LiPbP (P4₂/mmc); DFT-PBE; incompressibility 36 GPa
Ba2SbVO6 (P4/mmm); PET-OMat-S (machine-learned potential); incompressibility 135 GPa
In₄S₃Se₃ (P2/m); SevenNet-0+D3(BJ) (machine-learned potential); incompressibility 39 GPa
CaCd2PSb (P3m1); PET-MAD-S 1.6 (machine-learned potential); incompressibility 50 GPa
alpha-Ta; PW91; incompressibility 196 GPa [observed: bulk modulus = 196 GPa (298 K)]
GaAlAsSb (P3m1); DFT-PBEsol; incompressibility 61 GPa
ReO3-type WO₃; DFT-PBEsol; incompressibility 250 GPa [observed: WO3 (P21/c): bulk modulus = 27 GPa]
delta′-NbN; SevenNet-0 (machine-learned potential); incompressibility 300 GPa [observed: NbN (hexagonal epsilon-NbN, P63/mmc): bulk modulus = 373.3 GPa (ceramic, 300 K, ultrasonic interferometry)]